Calculated properties

compound; symmetry; case; theory; result; observed
HfTa2Nb2C5; P1; atomic ordering with P1 symmetry; PET-OMAD-S (machine-learned potential); "polycrystalline shear modulus in the Voigt-Reuss-Hill approximation 154.3 GPa; VRH Young's modulus 390.6 GPa; maximum zone-centre phonon frequency ω_max of the modelled cell 689.0 cm-1; relative energy vs. Cm ordering -2.146 meV atom⁻¹"; -
CuAlNBr; I212121; -; PET-MAD-S 1.6 (machine-learned potential); "polycrystalline shear modulus in the Voigt-Reuss-Hill approximation 40.23 GPa; VRH Young's modulus 104.7 GPa; VRH Poisson's ratio 0.302; v_L (polycrystal) 5.495 km/s; S-wave velocity of the polycrystalline material 2.929 km/s; Θ_D (elastic) 384.0 K"; -
MnCrAl2; Fm-3m; -; MACE-MPA-0 (machine-learned potential); "polycrystalline shear modulus in the Voigt-Reuss-Hill approximation 39.77 GPa; VRH Young's modulus 104.8 GPa; second-order elastic constant C11 106.7 GPa; second-order elastic constant C12 90.62 GPa; second-order elastic constant C44 97.50 GPa; VRH Poisson's ratio 0.318"; -
Sr2HfSnO6; P4/m; -; MACE-MPA-0 (machine-learned potential); "polycrystalline shear modulus in the Voigt-Reuss-Hill approximation 89.64 GPa; VRH Young's modulus 222.9 GPa; second-order elastic constant C11 240.3 GPa; second-order elastic constant C12 87.20 GPa; second-order elastic constant C13 87.71 GPa; second-order elastic constant C33 304.5 GPa"; -
cesium lead bromide (CsPbBr3); Pm-3m; at the lattice parameters of CsPbI3; MACE-MPA-0 (machine-learned potential); "polycrystalline shear modulus in the Voigt-Reuss-Hill approximation 4.78 GPa; VRH Young's modulus 11.49 GPa; second-order elastic constant C11 12.92 GPa; second-order elastic constant C12 3.16 GPa; second-order elastic constant C44 4.71 GPa; VRH Poisson's ratio 0.201"; unstrained CsPbBr3 (Pnma): Young's modulus = 15.8 GPa
HfCr2N3; I4/mmm; -; MACE-MPA-0 (machine-learned potential); "polycrystalline shear modulus in the Voigt-Reuss-Hill approximation 62.20 GPa; VRH Young's modulus 167.1 GPa; second-order elastic constant C11 358.4 GPa; second-order elastic constant C12 193.0 GPa; second-order elastic constant C13 134.0 GPa; second-order elastic constant C33 158.5 GPa"; -
InSc2N3; P-3m1; -; GGA-PBE; "polycrystalline shear modulus in the Voigt-Reuss-Hill approximation 114.4 GPa; VRH Young's modulus 284.9 GPa; second-order elastic constant C11 374.4 GPa; second-order elastic constant C12 103.4 GPa; second-order elastic constant C13 88.54 GPa"; -
AlNbC2; P63mc; -; PET-OMat-S (machine-learned potential); "polycrystalline shear modulus in the Voigt-Reuss-Hill approximation 60.30 GPa; VRH Young's modulus 159.8 GPa; second-order elastic constant C11 270.5 GPa; second-order elastic constant C12 138.6 GPa; second-order elastic constant C13 113.5 GPa; second-order elastic constant C33 161.5 GPa"; -
CoCu7In4; P-3m1; -; PET-OMat-S (machine-learned potential); "polycrystalline shear modulus in the Voigt-Reuss-Hill approximation 16.78 GPa; VRH Young's modulus 47.81 GPa; second-order elastic constant C11 167.7 GPa; second-order elastic constant C12 89.92 GPa; second-order elastic constant C13 66.42 GPa; second-order elastic constant C33 172.8 GPa"; -
FeNi2; I4/mmm; -; EAM (force field); "polycrystalline shear modulus in the Voigt-Reuss-Hill approximation 140.1 GPa; VRH Young's modulus 359.7 GPa; second-order elastic constant C11 447.4 GPa; second-order elastic constant C12 106.0 GPa; second-order elastic constant C13 257.3 GPa; second-order elastic constant C33 393.6 GPa"; -
wurtzite CdSe; P63mc; -; r²SCAN; "polycrystalline shear modulus in the Voigt-Reuss-Hill approximation 14.87 GPa; VRH Young's modulus 40.70 GPa; second-order elastic constant C11 72.32 GPa; second-order elastic constant C12 44.04 GPa; second-order elastic constant C13 37.14 GPa"; shear modulus = 15.3 GPa, Young's modulus = 50 GPa, C11 = 74.1 GPa (hexagonal, single crystal, constant electric field), C12 = 46.1 GPa, C13 = 39.3 GPa (at room temperature, on a single crystal)
lithium bismuthate (LiBiO3); R3c; -; MACE-MPA-0 (machine-learned potential); "polycrystalline shear modulus in the Voigt-Reuss-Hill approximation 50.31 GPa; VRH Young's modulus 124.9 GPa; second-order elastic constant C11 143.3 GPa; second-order elastic constant C12 41.22 GPa; second-order elastic constant C13 50.01 GPa; second-order elastic constant C33 155.3 GPa"; -